DFT results

compound; symmetry; system; measured; method; remark; result
CdZnTe₂; P3m1; (0001) in-plane biaxial strain of -1.6%; -; GGA-PBE; -; computed band-gap energy 0.62 eV
2H-zinc monoselenide; -; (0001) in-plane biaxial strain of +2%; unstrained ZnSe (P63mc): volume 22.39 Å³/atom (diffraction); Stillinger-Weber (force field); -; average volume per atom 23.3 Å³ per atom
LuSc3Ga2Al2O12; R3; -1.2% uniaxial strain along [0001]; -; SevenNet-0 (machine-learned potential); -; average volume per atom 10.6 Å³ per atom
Cs₂PbS₃; Cmcm; -; -; GGA-PBEsol; -; computed band-gap energy 0.52 eV
InGaAlSb₃; P3m1; -; -; PET-OMat-S (machine-learned potential); -; "polycrystalline shear modulus in the Voigt-Reuss-Hill approximation 22.55 GPa; Young's modulus (Voigt–Reuss–Hill average) 57.42 GPa; elastic stiffness c11 75.29 GPa; elastic stiffness c12 27.10 GPa; elastic stiffness c13 22.83 GPa; elastic stiffness c33 83.67 GPa"
AsTaBr₈; P2/m; -; -; PET-OMat-S+D3(BJ) (machine-learned potential); -; ΔH_f -0.91 eV per atom
hexagonal tungstic oxide; P6/mmm; uniaxial strain ∥ [11̄00]: +3%; -; GGA-PBEsol; -; uniaxial stress (tension positive) 10.54 GPa
SrRuO₃ (monostrontium ruthenate); C2/m; (100) in-plane biaxial strain of -1%; -; GGA-PBE; -; "first-shell Ru bond distance (max.) 2.025 angstrom; out-of-plane strain normal to (100) 1.695 %"
AlCl₃ (aluminum trichloride); -; 2D form, in-plane strain: -2%, biaxial; -; r²SCAN; -; IP 8.17 eV
AlInGa₂S₆; R3; (0001) in-plane biaxial strain of +1.2%; -; GGA-PBEsol; -; "lattice constant a 6.299 angstrom; c 16.64 angstrom; ρ 4.125 g/cm3; mean NN distance 2.428 angstrom; shortest bond length from In to its first coordination sphere 2.540 angstrom; first-shell In bond distance (max.) 2.697 angstrom"
NbRuO4; Cmmm; -; -; GGA-PBEsol; -; average volume per atom 11.1 Å³ per atom
cubic vanadium(II) oxide; -; (110) in-plane biaxial strain of +3%; -; GGA-PBEsol; -; "D(E) averaged from about 0.4 eV below to about 0.4 eV above E_F 0.660 states/eV per atom; maximum site-projected spin moment 1.819 μ_B; strain energy 4.909 meV/atom; mean in-plane stress σ_∥ (positive = tensile) 3.171 GPa"
α-aluminium oxide; -; (0001) in-plane biaxial strain of -2.4%; -; LAK; -; electron band mass 0.40 mₑ
ScAgO₂; P6₃/mmc; -; -; GGA-PBE; -; average volume per atom 14.2 Å³ per atom
Heusler LiNi₂Sn; -; +2% biaxial strain in (110), no Poisson relaxation; -; PBEsol+SOC; -; "D(E) averaged from about 0.2 eV below to about 0.2 eV above E_F 0.673 states/eV per atom; avg. Fermi velocity v_F 4.946 10⁵ m/s"
ScLuTa₂O₈; P2; uniaxial strain ∥ [001]: +3%; -; GGA-PBE; -; "first-shell O bond distance (max.) 2.284 angstrom; average transverse strain -0.898 %"
Ga₅Al₃Se₈; P3m1; (0001) in-plane biaxial strain of +1%; -; r2SCAN+rVV10; -; computed lowest direct bandgap 1.508 eV
Ba₂ZrPbO₆; P4/mmm; uniaxial strain ∥ [001]: -1.5%; -; GLLB-SC; -; electron band mass 0.27 mₑ
ScCuOSe; Pmm2; -; -; PBE0; doubtful: the step to a band edge, which was taken from another method's bands, may not hold here; computed lowest direct bandgap 1.898 eV
Sn₂SSe; Pmm2; uniaxial strain ∥ [001]: -0.75%; -; r²SCAN; -; computed band-gap energy 0.00 eV
Na₂FeO₄ (sodium ferrate(VI)); Cmcm; without spin polarization; -; r²SCAN; -; energy difference E − E(FM start) 826.0 meV per Fe atom
PbHgZn₃S₅; R3m; -; -; r2SCAN+rVV10; -; computed lowest direct bandgap 1.471 eV
Gd₃CoPd₂Ga₃; P6̄; -; -; PBE+U; -; magnetization M 2.43 μB per atom
InAg3O2; R-3m; -; -; GGA-PBE; -; average volume per atom 20.1 Å³ per atom